K$_2$PdC$_2$ (P$\bar{3}$m1), -2.25% (10$\bar{1}$0) biaxial strain / DFT-PBEsol (remark: doubtful) / low-frequency dielectric constant: 12.3
K$_2$TaNbO$_6$ (Fm$\bar{3}$m) / HSE06@PBE / calculated bandgap energy: 3.61 eV [measured: KTa0.5Nb0.5O3 (alloy): band gap = 3.6 eV]
Co$_7$Cu (C2/m), uniaxial [001] strain of +1% / MEAM (force field) / mean atomic volume: 11.3 Å^3/atom
trivanadium tetrasulfide (C2/m), AFM, alternating (010) planes / r²SCAN+rVV10 (remark: doubtful: it includes the strain energy of another functional's geometry) / energy relative to the ferromagnetically initialized configuration: -62.35 meV per V atom
Hf$_2$S$_3$Se, sheet, uniaxial strain of +3% in the sheet plane, transverse to the shortest primitive vector / DFT (r2SCAN) / E$_{strained}$ − E$_{unstrained}$: 8.490 meV atom⁻¹ / uniaxial membrane stress (negative in compression): 2.362 N/m
ZrO2 (Pca21) / hybrid DFT (HSE06) / calculated bandgap energy: 5.55 eV [measured: ZrO2 (phase not stated): band gap = 5.8 eV (gate oxide)]
Nb$_2$Se$_5$ (I4/mmm), at a pressure of 4 GPa / DFT-PBE / a-axis lattice constant: 6.867 Å / lattice constant c: 10.55 Å / theoretical density: 3.876 g cm⁻³ / mean nearest-neighbour distance: 2.395 Å / shortest Se nearest-neighbour distance: 2.324 Å / longest Se–neighbour distance in the first coordination sphere: 2.448 Å
In$_3$GaAs$_4$ (Pmm2), -1% (001) biaxial strain / SevenNet-0 (machine-learned potential) / mean atomic volume: 27.8 Å^3/atom
brannerite-type ZnV2O6 (C2/m), -1.2% uniaxial strain along [010] / DFT-PBEsol / calculated bandgap energy: 2.19 eV [measured: unstrained ZnV2O6 (C2/m): band gap = 2.09 eV (powder, diffuse reflectance)]
VMoN2 (P63/mmc) / DFT (LDA) / theoretical density: 8.076 g cm⁻³ / mean nearest-neighbour distance: 2.081 Å / a-axis lattice constant: 2.780 Å / lattice constant c: 10.75 Å / mean bond length between the V site and its 6 nearest neighbours: 2.069 Å
Ba$_2$NiZn$_2$F$_{10}$ (C2/m) / DFT (r2SCAN) / maximum local spin moment: 1.740 Bohr magnetons
NbSeS (P$\bar{6}$m2) / PBE+D3(BJ) / mean atomic volume: 19.9 Å^3/atom